Computed values

According to PBEsol, TlCuS (P4/nmm) (compare: structure) has a band gap calculated with the PBEsol functional of 0.06 eV.
At the PBEsol level, trigonal Li$_{3}$DyS$_{3}$ (P$\bar{3}$1m) (compare: mixture) (remark: 4f levels left out) shows a band gap calculated with the PBEsol functional of 2.66 eV.
According to PBEsol, ZrTa2ReOs2 (P4/mmm) (compare: mixture) has a band gap calculated with the PBEsol functional of 0.00 eV.
According to PBEsol, tetragonal CsLa$_{2}$I$_{5}$ (I4/mcm) (compare: mixture) has a band gap calculated with the PBEsol functional of 0.12 eV.
According to PBEsol, Ti6Nb7Mo3Cu2 (P4mm) (compare: mixture) has a band gap calculated with the PBEsol functional of 0.00 eV.
According to PBEsol, monoclinic Na$_{3}$InThO$_{5}$ (Cm) (compare: mixture) has a band gap calculated with the PBEsol functional of 2.40 eV.
According to PBEsol, monoclinic (S$_{4}$)(PF$_{6}$)$_{2}$ (C2/m) (compare: mixture) has a band gap calculated with the PBEsol functional of 2.46 eV.
Experimentally, HfO2 (amorphous) has a band gap of 5.7 eV (electron energy loss spectroscopy). According to PBEsol, cotunnite HfO$_{2}$ (compare: structure) has a band gap calculated with the PBEsol functional of 3.29 eV.
According to PBEsol, orthorhombic CsBiHf$_{2}$O$_{6}$ (Pmc2$_{1}$) (compare: mixture) has a band gap calculated with the PBEsol functional of 3.93 eV.
At the PBEsol level, rhombohedral Al$_{17}$Mo$_{4}$S$_{32}$ (R3m) (compare: mixture) shows a band gap calculated with the PBEsol functional of 0.00 eV.
At the PBEsol level, Hf3Ta2Ge3C (P63/mcm) (compare: elements) shows a band gap calculated with the PBEsol functional of 0.00 eV.
According to PBEsol, rhombohedral W$_{2}$Te$_{3}$Se (R3m) (compare: mixture) has a band gap calculated with the PBEsol functional of 0.95 eV.
Experiment gives LaTe (Fm-3m) a band gap of 0 eV (NaCl type, a metal, no gap). According to PBEsol, rocksalt LaTe (Fm$\bar{3}$m) (compare: elements) has a band gap calculated with the PBEsol functional of 0.00 eV.
When PdBi2 (α, C2/m) is measured, the band gap is 0 eV (a metal, no gap). According to PBEsol, PdBi2 (Pnnm) (compare: structure) has a band gap calculated with the PBEsol functional of 0.00 eV.
According to PBEsol, monoclinic Na$_{2}$LiScO$_{2}$(N$_{3}$)$_{2}$ (C2/m) (compare: mixture) has a band gap calculated with the PBEsol functional of 3.25 eV.
According to PBEsol, La2BiAs (R-3m) (compare: mixture) has a band gap calculated with the PBEsol functional of 0.00 eV.
At the PBEsol level, orthorhombic LuCo$_{2}$B$_{6}$ (Immm) (compare: mixture) shows a band gap calculated with the PBEsol functional of 0.00 eV.
Experimentally, BaTiO3 (tetragonal, P4mm) has a band gap of 3.2 eV. According to PBEsol, BaTiO3 (Cmc21) (compare: structure) has a band gap calculated with the PBEsol functional of 2.09 eV.
At the PBEsol level, trigonal MgCoIO$_{6}$ (P312) (compare: mixture) shows a band gap calculated with the PBEsol functional of 1.07 eV.
When Li4SnS4 (orthorhombic, Pnma) is measured, the band gap is 3.54 eV. According to PBEsol, tetragonal Li$_{4}$SnS$_{4}$ (I$\bar{4}$) (compare: structure) has a band gap calculated with the PBEsol functional of 2.39 eV.
In the lab, ThIr5 (P6/mmm) shows a band gap of 0 eV (D2_d, a metal, no gap). According to PBEsol, CaCu5-type ThIr$_{5}$ (compare: mixture) has a band gap calculated with the PBEsol functional of 0.00 eV.
In the lab, ThOs3B2 (orthorhombic) shows a band gap of 0 eV (a metal, no gap). According to PBEsol, hexagonal ThOs$_{3}$B$_{2}$ (P6/mmm) (compare: mixture) has a band gap calculated with the PBEsol functional of 0.00 eV.
According to PBEsol, CuF3 (R-3c) (compare: mixture) has a band gap calculated with the PBEsol functional of 0.70 eV.
According to PBEsol, rhombohedral Ni$_{6}$Be$_{3}$Si$_{2}$ (R$\bar{3}$m) (compare: mixture) has a band gap calculated with the PBEsol functional of 0.00 eV.
At the PBEsol level, trigonal CaZrTeO$_{6}$ (P312) (compare: mixture) shows a band gap calculated with the PBEsol functional of 2.75 eV.
At the PBEsol level, orthorhombic WMoO$_{6}$ (Pmc2$_{1}$) (compare: mixture) shows a band gap calculated with the PBEsol functional of 1.31 eV.
Experiment gives ZnAl2Se4 (I-4) a band gap of 3.52 eV (13 K, optical energy gap). At the PBEsol level, orthorhombic ZnAl$_{2}$Se$_{4}$ (Amm2) (compare: structure) shows a band gap calculated with the PBEsol functional of 1.03 eV.